Calculated properties

BaZrSi3O9 (P-6c2), -3% biaxial strain in the (0001) plane by rigid-ion Morse (force field) -> cell volume per atom 14 Å³ per atom
intermetallic CoCuAl2 (P4/mmm), +1.5% [100] uniaxial strain by PBE -> density of electronic states g(E) within roughly 0.2 eV on either side of the Fermi level 0.356 states/eV per atom, average band velocity magnitude at E_F 6.099 10⁵ m/s, spin polarization near the Fermi level 0.31 %, highest spin magnetic moment among all atomic sites 0.549 Bohr magnetons, strain energy 1.093 meV per atom, applied uniaxial stress (σ > 0 for tension) 1.798 GPa
tantalum vanadium nitride (Ta4VN5) (P-6m2), biaxially strained by +0.8% in the (0001) plane by SCAN -> density of electronic states g(E) within roughly 0.2 eV on either side of the Fermi level 0.055 states/eV per atom, strain energy 2.985 meV per atom, mean in-plane normal stress in the tension-positive convention 6.247 GPa
PdCo2Ni (Pmm2) by vdW-DF-C09 -> E_form 0.1 eV per atom
ZrHf3Si2Ge2 (Pm) by revPBE -> cell volume per atom 18 Å³ per atom
PAsO4 (Pnma) by rev-vdW-DF2 -> calculated band gap 4.6 eV
ordered GeS0.5Se0.5 (P21/m), +3% shear deformation between [100] and [010] by LDA -> hole effective mass (harmonic mean over directions) 0.426 mₑ, strain energy 3.077 meV per atom, shear stress 1.612 GPa
lead tin titanium oxide (Pb3SnTi2O9) (Cm), uniaxial ε_[010] = +1%, ε_⊥ = 0 by LDA+U (remark: doubtful) -> conduction-band effective mass 0.45 mₑ
Ta4MnS8 (P63/mmc), +2.4% biaxial strain in the (0001) plane by PBE -> out-of-plane strain normal to (0001) -0.954 %
lanthanum scandium indium oxide (La2ScInO6) (P21/c), +2.25% shear deformation between [010] and [001] by PBE -> mean nearest-neighbour (NN) spacing 2.190 Å, shortest La nearest-neighbour distance 2.379 Å, longest La–neighbour distance in the first coordination sphere 3.047 Å
copper gallium aluminum telluride (Cu2GaAlTe4) (I-4), biaxially strained by +0.5% in the (001) plane by PBEsol -> out-of-plane strain normal to (001) -0.581 %
barium sulfide (BaS2) (C2/c), biaxially strained by +3% in the (001) plane by PBEsol -> a-axis length 9.376 Å, cell length b 4.838 Å, cell parameter along the c axis 8.803 Å, mass per unit volume 3.842 g/cc, mean nearest-neighbour (NN) spacing 2.451 Å, shortest Ba nearest-neighbour distance 3.125 Å [measured: BaS2 (C2/c): a = 9.299, b = 4.736, c = 8.993 Å (diffraction, on the paper's own axes); unstrained BaS2 (YbS2 type, C2/c): density = 3.84 g/cm³ (single crystal, X-ray density, X-ray diffraction)]
cobalt gold oxide (Co3Au3O8) (R32) by PBEsol -> density of electronic states g(E) within roughly 0.4 eV on either side of the Fermi level 0.729 states/eV per atom, spin polarization near the Fermi level -69.02 %, highest spin magnetic moment among all atomic sites 1.240 Bohr magnetons
Pb2SnTiO6 (Amm2) by PBE -> static dielectric constant 33 [measured: Pb2SnTiO6 (alloy, P4mm): static permittivity = 941 (298 K, capacitance bridge)]
intermetallic CaAl2 (P6/mmm), P-3m1 starting geometry by PBEsol (remark: doubtful) -> average band velocity magnitude at E_F 7.550 10⁵ m/s
cadmium arsenide (CdAs2) (I4122) by PBEsol (remark: without LO-TO splitting) -> highest Γ-point phonon frequency 254 1/cm
intermetallic TiRuIrAl (P4mm), -1% [110] uniaxial strain by PBE -> min. optical phonon freq. at Γ (imag. as negative) 136.1 1/cm
cobalt nickel silicide (CoNiSi2) (Pmc21), -2.4% biaxial strain in (001), no Poisson relaxation by GFN1-xTB (tight binding) -> strain energy 12.19 meV per atom, mean in-plane normal stress in the tension-positive convention -6.695 GPa
SnHfSiO6 (P2) by PBE -> shortest Hf nearest-neighbour distance 1.938 Å, longest Hf–neighbour distance in the first coordination sphere 1.941 Å
hexagonal-diamond Ge (P63/mmc), +2% [11-20] uniaxial strain by rev-vdW-DF2 -> cell volume per atom 25 Å³ per atom [measured: unstrained Ge (Fd-3m): volume = 22.64 Å³/atom (298 K, diffraction)]
ordered MgSe0.75Te0.25 (Cm) by PBEsol -> a-axis length 14.21 Å, cell length b 4.289 Å, cell parameter along the c axis 7.416 Å, mass per unit volume 3.448 g/cc, mean nearest-neighbour (NN) spacing 2.592 Å, conventional unit-cell parameter β 100.2 degrees
Sb2Ga3As5 (Cm) by LDA (remark: doubtful: the cells may differ in a second way, such as a distortion that only some of them made, so their differences needn't come from the stated change) -> density of electronic states g(E) within roughly 0.2 eV on either side of the Fermi level 0.242 states/eV per atom
Ca2ScNbO6 (P4/mmm), at 3 GPa by PBE -> calculated band gap 1.4 eV
Mn2Ni2OF6 (Fd-3m) by PBE+U -> cell volume per atom 12 Å³ per atom
YScIn2Al2N6 (P3m1), +0.5% [0001] uniaxial strain by PET-OMAD-S+D3(BJ) (machine-learned potential) -> cell volume per atom 11 Å³ per atom
niobium ruthenium nitride (NbRuN2) (P-6), P = 1.5 GPa by PBEsol -> cell volume per atom 11 Å³ per atom
cobalt lead hydride (CoPbH3) (Cmcm), biaxially strained by +2.4% in the (010) plane by r2SCAN+rVV10 -> density of electronic states g(E) within roughly 0.2 eV on either side of the Fermi level 0.438 states/eV per atom, strain energy 5.644 meV per atom, mean in-plane normal stress in the tension-positive convention 3.441 GPa
cesium indium hafnium oxide (CsInHf2O6) (P4/mmm) by MACE-MPA-0 (machine-learned potential) (remark: without LO-TO splitting) -> highest Γ-point phonon frequency 719 1/cm
NaCoP2O7 (C2) by r2SCAN -> highest spin magnetic moment among all atomic sites 3.110 Bohr magnetons
VAsI (P-6m2) by rev-vdW-DF2 -> E_form -0.2 eV per atom
barium strontium ruthenium oxide (BaSrRu2O6) (P4/mmm) by PBEsol -> density of electronic states g(E) within roughly 0.2 eV on either side of the Fermi level 0.515 states/eV per atom, spin polarization near the Fermi level 4.00 %, highest spin magnetic moment among all atomic sites 0.969 Bohr magnetons
intermetallic RuFe (Pm-3m) by PBEsol -> net spin moment 1.4 μ_B/atom